Computed values

- ordered YIn₀.₅Ga₀.₅O₃ (P-6m2, #187): PBEsol average volume per atom 13.2 Å³/atom
- Co₆Ta₇ μ phase: EAM (force field) average volume per atom 14.6 Å³/atom
- In4P2AsSb (Cm): PBE average volume per atom 29.6 Å³/atom
- Mn2P2S3Se3 (Cm), -0.5% biaxial strain in the (001) plane: LDA average volume per atom 20.2 Å³/atom
- cubic perovskite cesium calcium chloride (Pm-3m, #221), (110) in-plane biaxial strain of +1.5%: PBE average volume per atom 33.3 Å³/atom
- ZnIn (P-6m2): LDA average volume per atom 19.7 Å³/atom
- Heusler InCo₂Fe: PET-OMat-S (machine-learned potential) average volume per atom 13.3 Å³/atom [experimental value: volume = 11.67 Å³/atom (diffraction)]
- P-copper tungsten sulfide, (001) in-plane biaxial strain of +1.5%: PBE+D3(BJ) average volume per atom 21.4 Å³/atom
- SnCuNi₂ (F-43m, #216), pressurized to 8 GPa: PBEsol average volume per atom 12.5 Å³/atom [experimental value: SnCuNi2 (Fm-3m) at ambient pressure: volume = 13.05 Å³/atom (diffraction)]
- TaGaS₂Se₂ (Pm, #6): r2SCAN+D3(BJ) average volume per atom 22.7 Å³/atom
- ordered Hf₀.₂₅Ti₀.₇₅Si₂ (C222, #21): LDA average volume per atom 14.1 Å³/atom
- Al₂InAs₃ (P3m1, #156): LDA average volume per atom 20.4 Å³/atom
- Ga₅In₅CoLa₂ (I-4m2, #119): PBE average volume per atom 23.8 Å³/atom
- ordered InSb₀.₅As₀.₅ (P-4m2, #115), +3% axial strain in the [001] direction: WC average volume per atom 32.2 Å³/atom
- ordered Ge₀.₅Sn₀.₅S₀.₅Te₀.₅ (P4/mmm, #123), pressurized to 2 GPa: r2SCAN average volume per atom 25.0 Å³/atom
- β-tin nitride, relaxed from P63: r2SCAN+D3(BJ)+SOC average volume per atom 16.5 Å³/atom